Calculated properties

HSE06 predicts that a (10-10)-oriented surface of Al$_{2}$PZr$_{6}$ in #189 (13.0 Å film) (remark: doubtful: it includes the strain energy of another functional's geometry) has a surface energy of 2.08 J/m2.

PBEsol predicts that PdRh$_{2}$Sc$_{4}$Zn in #166 has a density of states within about 0.4 eV of the Fermi level of 0.605 states/eV per atom.

r2SCAN predicts that Li$_{5}$O$_{4}$Ru in #12 has a formation energy of -1.87 eV/atom.

r2SCAN gives a zinc substitutional on cobalt (Zn$_{Co}$) (site 1 of 7) in Co$_{7}$Ni$_{3}$Pd$_{4}$ in #156 (14.3% Zn) a density of states within about 0.4 eV of the Fermi level of 0.863 states/eV per atom, a spin polarisation near the Fermi level of -60.11 %, a net spin moment of the cell of 14.39 μB and a largest spin moment on one atom of 2.055 μB.

HSE06 predicts that Al$_{8}$NiZr$_{2}$ in #123 has a density of states within about 0.4 eV of the Fermi level of 0.311 states/eV per atom.

HSE06 gives the neutral oxygen vacancy (V$_{O}$) in C$_{2}$CrO$_{6}$Tl in #148 (30-atom cell, from the pure elements) a formation energy of 4.50 eV.

PBEsol predicts that Ti4Si2CN in P-3m1 has a density of states within about 0.4 eV of the Fermi level of 0.404 states/eV per atom.

HSEsol gives a (110)-oriented film of Pd$_{3}$Te (about 14 Å thick, with Pt for the outermost Pd) (remark: doubtful: the cells may differ in a second way, such as a distortion that only some of them made, so their differences needn't come from the stated change) a work function of 4.83 eV.

r2SCAN+rVV10 gives a (1 0 1)-oriented surface of In$_{2}$Ir in #140 (10.7 Å film) a density of states within about 0.2 eV of the Fermi level of 0.357 states/eV per atom.

PBEsol gives Au$_{6}$GaMg$_{5}$ in #71 a volume of 17.1 Å³/atom.

MACE-MPA-0+D3(BJ) (machine-learned potential) predicts that a lead substitutional on yttrium (Pb$_{Y}$) (site 2 of 2) in Gd$_{3}$O$_{6}$Y in #148 (1 in 4) has a substitution energy of 6.73 eV.

r2SCAN gives CuTiZr in #129 a density of states within about 0.4 eV of the Fermi level of 0.711 states/eV per atom.

r2SCAN predicts that NbNi$_{2}$V$_{5}$ in #115 has a density of states within about 0.4 eV of the Fermi level of 1.254 states/eV per atom, a shear modulus (Hill average) of 96.77 GPa, a Young's modulus (Hill average) of 251.4 GPa, an energy of mixing from V3Ni and Nb3Ni in the Pm-3n structure of 33.81 meV/atom, a Poisson's ratio (Hill average) of 0.299 and a longitudinal speed of sound in a polycrystal of 6.771 km/s.

r2SCAN gives Al substituting for Ge in Sc5Ge3 in P63/mcm (1 in 12) a density of states within about 0.4 eV of the Fermi level of 0.589 states/eV per atom.

rMS-RPBEl gives Rh3Ni5 in Cmmm a density of states within about 0.4 eV of the Fermi level of 1.350 states/eV per atom, a spin polarisation near the Fermi level of -26.00 % and a largest spin moment on one atom of 0.779 μB.

HSE12s+SOC predicts that a (0 1 0)-oriented surface of C$_{3}$Nb$_{2}$Zr in #71 (6.8 Å film) (remark: doubtful) has a work function of 3.32 eV.

PET-OMat-S (machine-learned potential) predicts that SC16 GaAs in Pa-3 has a volume of 21.9 Å³/atom. Experiment gives GaAs (F-43m) a volume of 22.59 Å³/atom (diffraction).

GW (G0W0@PBEsol) gives the (010) surface of In3GaPAs3 in Cm (6.3 Å film) a calculated band gap of 1.30 eV.

r2SCAN predicts that a neutral Zr-on-Ca antisite in Ca2ZrPd9 in P4/mmm (24-atom cell, from the pure elements) has a formation energy of -1.40 eV.

r2SCAN predicts that a (11-20)-oriented surface of HfN$_{4}$TiZr$_{2}$ in #187 (7.7 Å film) has a density of states within about 0.2 eV of the Fermi level of 0.470 states/eV per atom.

r2SCAN predicts that a (11-20)-oriented surface of CdMg$_{2}$Te$_{4}$Zn in #160 (9.0 Å film) has an ionization energy of 5.80 eV.

LDA gives Al2InGa3PAs5 in R3 a hole mass (harmonic mean over directions) of 0.144 m_e.

r2SCAN predicts that a (1 0 0)-oriented surface of Al$_{3}$Cu$_{7}$ in #12 (6.4 Å film) (remark: doubtful) has a density of states within about 0.2 eV of the Fermi level of 0.420 states/eV per atom.

PBEsol predicts that Ca$_{5}$MnSe$_{6}$ in #12 has a calculated widest gap near the Fermi level of 1.128 eV and a calculated gap between filled and empty levels of 1.128 eV.

r2SCAN gives a (1 0 0)-oriented surface of C$_{2}$GeSi in #40 (13.2 Å film) a mean distance to the nearest neighbour of 1.710 Å, a distance between the film's outermost nuclei of 13.09 Å and a shortest distance between two atoms of 1.272 Å.

PBEsol predicts that the (010) surface of Ti2Nb3N5 in C2/m (8.6 Å film) has a work function of 2.97 eV.

r2SCAN gives CoHf$_{5}$In$_{2}$Zr in #38 a formation energy of -0.25 eV/atom.

PBEsol gives CdZn2Se2Te in P3m1 a calculated widest gap near the Fermi level of 0.500 eV and a calculated gap between filled and empty levels of 0.500 eV.

r2SCAN predicts that the neutral oxygen vacancy (V$_{O}$) (next to 1 Sb) in Ba$_{4}$NiO$_{8}$Sb in #65 (28-atom cell) has a net spin moment of the cell of 1.998 μB and a largest spin moment on one atom of 1.254 μB.

PBEsol gives a (1 1 1)-oriented surface of NiRh$_{3}$ in #221 (10.7 Å film) a density of states within about 0.2 eV of the Fermi level of 1.624 states/eV per atom, a spin polarisation near the Fermi level of -6.94 % and a largest spin moment on one atom of 0.908 μB.

LDA gives a nickel substitutional on gallium (Ni$_{Ga}$) (site 2 of 6) in AlGa$_{3}$P$_{3}$Sb in #156 (1 in 18) (remark: doubtful) a net spin moment of the cell of 0.992 μB.

PBEsol gives pyrochlore Gd$_{2}$O$_{7}$Sn$_{2}$ a largest spin moment on one atom of 6.858 μB. In the lab, it shows an ordered moment of 6 μB (pyrochlore, for Gd, 0.1 K, powder neutron diffraction).